Computed values

Formula & Space group & Case & Method & Remark & Computed E$_{g}$ [eV] & observed \\
\hline
silver chloride AgCl & P6$_{3}$mc, no. 186 & - & HSE06@PBE & - & 2.6 & AgCl (rock-salt, Fm-3m): band gap 3.2 eV (300 K, indirect) \\
Al$_{3}$GaAs$_{3}$Sb & R3m, no. 160 & - & r²SCAN & - & 1.0 & - \\
ordered CdS$_{0.5}$Se$_{0.5}$ & P3m1, no. 156 & (0001) biaxial strain, ε = -1.5% & PBEsol & - & 0.6 & - \\
intermetallic Ag$_{3}$Cu$_{3}$Sn$_{2}$ & Pm, no. 6 & (100) biaxial strain, ε = -2% & PBEsol & - & 0.0 & - \\
intermetallic La$_{2}$Au$_{4}$AgAl & R$\bar{3}$m, no. 166 & - & PBEsol & - & 0.0 & - \\
Al3BiAsSb & P3m1 & - & r²SCAN & - & 0.3 & - \\
ordered In$_{0.5}$Al$_{0.5}$N & P3m1, no. 156 & uniaxial strain ε = +3% along [0001] & HSE06@PBE & - & 1.6 & In0.5Al0.5N (alloy, wurtzite, P63mc): optical gap 2.56 eV (film, sputtered on sapphire, degenerate n-type 10^20-10^21 cm-3, Burstein-Moss shifted) \\
sodium scandium hafnium oxide NaScHf$_{2}$O$_{6}$ & Amm2, no. 38 & - & PBE & - & 3.2 & - \\
Hg$_{2}$Sb$_{2}$Te$_{5}$ & P$\bar{3}$m1, no. 164 & P$\bar{3}$m1 configuration, 43% heteroatomic pairs & PBEsol & - & 0.0 & - \\
LaScTa2S8 & Cm & - & PBEsol & doubtful: the gap is so narrow that the bands may be crossed or inverted & 0.1 & - \\
Pt$_{4}$S$_{3}$Se$_{4}$Te & Pm, no. 6 & (001) biaxial strain, ε = +2% & HSE06@PBE & - & 0.5 & - \\
4H-SiC & - & at 10 GPa & GLLB-SC & - & 3.7 & SiC (4H, P63mc) at ambient pressure: band gap 3.23 eV (300 K) \\
Ga2AlPAs2 & P3m1 & +1% biaxial strain in the (0001) plane, other dimensions held & HSE06@PBE & - & 1.4 & - \\
WMoRu2Co4 & Amm2 & +2% biaxial strain in the (001) plane & WC & - & 0.0 & - \\
2H-WSe2 & P63/mmc & -1.6% uniaxial strain along [1-100] & vdW-DF-cx & - & 1.0 & unstrained WSe2 (P63/mmc): band gap 1.23 eV \\
intermetallic LiAl$_{3}$ & I4/mmm, no. 139 & - & PBE & - & 0.0 & - \\